First-principles data

Crystal, Symmetry, Theory, Result, lab value
LiNbO3-type magnesium metastannate, -, r2SCAN, EFG V_zz (Mg) 0.80 ×10²¹ V/m²; EFG asymmetry (Mg) 0.00; magnitude of C_Q(Mg) 3.87 MHz; highest pure quadrupole resonance frequency of magnesium 1.16 MHz; EFG V_zz (Sn) 2.49 ×10²¹ V/m²; EFG asymmetry (Sn) 0.00, -
Ba₂YMoO₆, I4/mmm, r2SCAN+U, average net Bader charge per Ba atom 1.59 e; average net Bader charge per Y atom 2.20 e; average net Bader charge per Mo atom 2.67 e; average net Bader charge per O atom -1.34 e, -
strontium lanthanum aluminate (SrLaAlO₄), I4mm, r2SCAN shifted to the HSE06 gap, n_o(589 nm) 1.96; RI at 589 nm (along c) 1.99, "SrLaAlO4 (alloy, I4/mmm): refractive index 1.9754 (in the basal plane, ellipsometry at 488 nm), refractive index 1.996 (along c, ellipsometry at 488 nm)"
LiAgP2S6, C2/c, r2SCAN, m_h* at 29° from [101] 0.96 mₑ; m_h* at 11° from [10−1] 2.4 mₑ; effective hole mass parallel to b 8.3 mₑ, -
BaLaAgTe₂S, Cmcm, r2SCAN+rVV10, 4d-projected electron count per Ag site in the occupied bands 9.8; occupied Ag 4d band center relative to the valence band maximum -3.92 eV; 5p-projected electron count per Ba site in the occupied bands 6.0; occupied Ba 5p band center relative to the valence band maximum -12.98 eV; 5d-projected electron count per La site in the occupied bands 1.9; 4f-projected electron count per La site in the occupied bands 0.2, -
Mn₂O(PO₄), Pnnm, r2SCAN+U, electron band mass 4.60 mₑ, -
HfCu₄In, F-43m, r2SCAN, Hf-5d N(E_F) per eV per Hf atom 1.46; Cu-3d N(E_F) per eV per Cu atom 0.12; In-5s N(E_F) per eV per In atom 0.026; In-5p N(E_F) per eV per In atom 0.13, -
CuFeI₂Br₂, P1, r2SCAN+U+rVV10, d_NN(Fe–Br) 2.38 Å; d_NN(Cu–Br) 2.44 Å; d_NN(Cu–I) 2.56 Å, -
Y₄ZnSb, F-43m, r2SCAN, g(E_F) 0.68 per eV per atom, -
Ca₃Pd₄Sn₄, I-43m, r2SCAN, 4d-projected electron count per Pd site in the occupied bands 9.4; mean energy of the filled palladium 4d states measured from the Fermi level -3.44 eV; 5s-projected electron count per Sn site in the occupied bands 1.6; mean energy of the filled tin 5s states measured from the Fermi level -7.66 eV; 5p-projected electron count per Sn site in the occupied bands 3.2; mean energy of the filled tin 5p states measured from the Fermi level -2.63 eV, -
LaPdSi, P2₁/c, r2SCAN, La-5d N(E_F) per eV per La atom 0.44; La-4f N(E_F) per eV per La atom 0.059; Pd-4d N(E_F) per eV per Pd atom 0.20; Si-3p N(E_F) per eV per Si atom 0.38, -
K₃PaS₈, I-42m, r2SCAN+rVV10 shifted to the HSE06 gap, n_o(589 nm) 2.23; RI at 589 nm (along c) 2.48, -
YTa₂Pd₉, P4/mmm, r2SCAN, d_NN(Ta–Pd) 2.71 Å; closest Pd–Pd contact distance 2.76 Å; d_NN(Y–Pd) 2.81 Å, -
NpSeBr₉, P2₁/m, r2SCAN+rVV10, d_NN(Se–Br) 2.35 Å; d_NN(Np–Br) 2.63 Å, -
ZnNi₃(P₂O₇)₂, P2₁/c, r2SCAN+U shifted to the HSE06 gap, long-wavelength limit of the optical refractive index n_∞ 1.75; optical permittivity ε_opt 3.05; refractive index at a wavelength of 589 nm 1.76; birefringence Δn at long wavelengths 0.003; refractive-index anisotropy at 589 nm 0.004; constringence 60, -
LaMg₁₁Al, C2/m, r2SCAN, spectral width of the hyperbolic regime 0.00 eV; absorptive part ε_2 of the interband dielectric function averaged from 800 to 2500 nm 63, -
AgPtPuO6, P-31c, r2SCAN, density-of-states mass of conduction electrons 8.9 mₑ; electron effective density of states (Nc) at 300 K 6.7e+20 cm⁻³; CB1–CB2 separation within the CBM spin channel 0.00 eV; m_h 1.7 mₑ; hole density-of-states effective mass 2.4 mₑ; effective density of states in the valence band at 300 K 9.6e+19 cm⁻³, -
C₁₁H₁₂ClNO₃, P-1, r2SCAN+rVV10, m_h* at 13° from [01−1] 1.9 mₑ; m_h* at 13° from [110] 5.6 mₑ, -
CaPtGe₃, I4mm, r2SCAN, d_NN(Pt–Ge) 2.43 Å; d_NN(Ca–Ge) 3.28 Å, -
YNi4Al, Cmmm, r2SCAN, ε_2^inter(0.5 eV) 84; ε_2^inter(0.75 eV) 58; ε_2^inter(1 eV) 42; ε_2^inter(1.25 eV) 31; ε_2^inter(1.5 eV) 24; ε_2^inter(2 eV) 18, -
Tl₃La₂CeSe₆, C2/m, r2SCAN+rVV10, electron band mass 11.00 mₑ, -
Bi₃NiMn₂O₉, C2/c, r2SCAN+U, net magnetization 0.60 Bohr magnetons per atom, -
Ag₂AuNpCl₈, P-1, r2SCAN+U, avg. Bader vol. (Ag) 22.2 Å³; avg. Bader vol. (Au) 23.2 Å³; avg. Bader vol. (Np) 18.4 Å³; avg. Bader vol. (Cl) 30.2 Å³, -
TlSc(SO4)2, C2/m, r2SCAN, electron effective mass along b 1.3 mₑ; electron m* (∥ a) 19 mₑ, -